Simulation summary

crystal & symmetry & system & measured & theory & remark & result \\
\hline
orthorhombic Fe$_{3}$O$_{4}$ & Cmcm & - & Fe3O4 (Fd-3m): shear modulus = 55.5 GPa (ultrasonic interferometry in a multi-anvil press); Fe3O4 (magnetite, Fd-3m): Young's modulus = 230.8 GPa & r2SCAN+U & - & modulus of elasticity in shear 80 GPa; Young's modulus (Y) 211 GPa \\
AgAlGeSe4 & I-4 & - & - & G₀W₀@r2SCAN & - & offset of the lowest direct bandgap above the fundamental bandgap in one-shot GW before excitonic corrections 0.16 eV \\
YMn2B6(121) & Immm, #71 & - & - & r2SCAN meta-GGA & - & surface energy σ 2.18 J m-2 \\
Ruddlesden-Popper Ba$_{2}$SnO$_{4}$ & I4/mmm & - & - & r2SCAN, Reuss's bound at 300 K & - & Reuss bulk modulus K$_{R}$ at 300 K (r2SCAN) 103.6 GPa \\
monoclinic Sc$_{5}$SiTe$_{5}$ & C2/m & (010) face & - & r2SCAN+rVV10 & - & surface energy σ 0.54 J m-2 \\
V7Ge & Pm-3 & - & - & r2SCAN meta-GGA & - & cell volume per atom 13.3 Å^3/atom \\
Cs2AgF6 & I4/mmm & (101) surface & - & r2SCAN meta-GGA & - & surface energy σ 0.11 J m-2 \\
cubic Y$_{3}$PbC & Pm$\bar{3}$m & (110) face & - & r2SCAN meta-GGA & - & vacuum work function 2.69 eV \\
cubic Ca$_{3}$N$_{2}$ & Ia$\bar{3}$ & - & density = 2.63 g/cm³ (cubic, X-ray) & r2SCAN meta-GGA & - & density ρ 2.66 g/cm³; energy relative to competing phases -63 meV atom⁻¹; cohesive energy per atom 4.12 eV per atom \\
LaMgGa & P-62m & - & - & r2SCAN+rVV10 & - & net spin moment 0.00 μ_B/atom \\
SrTe3O8 & P42/m & - & - & r2SCAN meta-GGA & - & B$_{0}$ 97 GPa \\
ThMgC & P4/nmm & (110) surface & - & r2SCAN meta-GGA & - & vacuum work function 3.16 eV \\
Gd2Zr2O7 & Fd-3m & - & shear modulus = 92 GPa (ultrasonic pulse-echo), Young's modulus = 236 GPa (ultrasonic pulse-echo) & r2SCAN meta-GGA & - & modulus of elasticity in shear 95 GPa; Young's modulus (Y) 242 GPa \\
monoclinic MnVOF$_{5}$·4H$_{2}$O & P2$_{1}$ & - & - & r2SCAN+U+rVV10 & - & cell volume per atom 9.1 Å^3/atom \\
triclinic LiCo(PO$_{4}$)(OH) & P$\bar{1}$ & - & - & r2SCAN meta-GGA & - & calculated band gap 1.89 eV \\
hexagonal Zr$_{7}$Ir$_{3}$ & P6$_{3}$mc & - & - & r2SCAN meta-GGA & - & net spin moment 0.00 μ_B/atom \\
LiMgPdSn-type MnFeCoGa & - & - & - & r2SCAN+DMFT at 600 K with a fixed double counting & - & relative DMFT spectral weight of the magnetic ions at the poorer gap edge (taken as 0 for no gap or a gap set by a wide band) 0.00 %; mean long-time local moment on iron in dynamical mean-field theory 0.81 μ_B \\
Co2FeGa & Fm-3m & (110) surface & - & r2SCAN meta-GGA & - & vacuum work function 4.69 eV \\
orthorhombic Sc$_{2}$TiO$_{5}$ & Cmc2$_{1}$ & - & - & an optimally tuned hybrid & - & calculated band gap 5.64 eV \\
RaBiO2Br & Cmcm & (010) surface & - & r2SCAN+rVV10 & - & valence band maximum below the vacuum level 6.32 eV \\
tetragonal Al$_{2}$SeS$_{2}$ & I4$_{1}$md & - & - & r2SCAN+rVV10 & - & cell volume per atom 24.0 Å^3/atom \\
MnZnGe & P4/nmm & double counting: fixed, kelvin: 600 & - & r2SCAN+DMFT at 600 K with a fixed double counting & - & relative DMFT spectral weight of the magnetic ions at the poorer gap edge (taken as 0 for no gap or a gap set by a wide band) 0.00 % \\
trigonal Al$_{2}$VSe$_{4}$ & P$\bar{3}$m1 & - & - & r2SCAN+rVV10 & - & calculated band gap 0.89 eV \\
defect chalcopyrite CdGa$_{2}$Te$_{4}$ & - & - & density = 5.77 g/cm³ (defect chalcopyrite) & r2SCAN meta-GGA & - & density ρ 5.51 g/cm³; cohesive energy per atom 2.73 eV per atom \\
orthorhombic CH$_{4}$O$_{2}$N$_{2}$ & P2$_{1}$2$_{1}$2$_{1}$ & - & - & r2SCAN+D4 & - & B$_{0}$ 30 GPa \\
SiAs4Te7 & P-3m1 & (10-14) surface & - & r2SCAN+rVV10 & - & surface energy σ 0.37 J m-2 \\
tetragonal Cd$_{2}$GeSiAs$_{4}$ & I$\bar{4}$ & - & - & the RPA on the bulk modulus (on r2SCAN's orbitals) & - & bulk modulus in the random-phase approximation 66.3 GPa \\
orthorhombic Cu$_{3}$Cr$_{4}$Te$_{8}$ & Imm2 & - & - & r2SCAN meta-GGA & - & calculated band gap 0.00 eV \\
orthorhombic BaTeS$_{3}$ & Pnma & - & - & r2SCAN+rVV10 & - & density ρ 4.25 g/cm³; energy relative to competing phases -33 meV atom⁻¹; cohesive energy per atom 3.88 eV per atom \\
spinel Mg$_{2}$GeO$_{4}$ & - & - & - & AFQMC on cohesion (with the RPA's size correction) & - & auxiliary-field QMC cohesive energy E$_{coh}$ 5.246 eV per atom; proportion of the cohesion energy arising from correlation effects 35 % \\
orthorhombic Dy$_{3}$CrS$_{6}$ & Pnnm & - & - & HSE06 hybrid DFT & 4f moments left out; the magnetic order is undecided & maximum local magnetic moment 2.85 μ_B; saturation magnetization 0.18 T; FM stabilisation energy against the most favourable competing order 1 meV per magnetic atom \\
tetragonal MgTi$_{2}$O$_{4}$ & I4$_{1}$/a & - & - & DFT (HSE06) & - & HSE06 band gap before the G0W0 quasiparticle correction 1.77 eV \\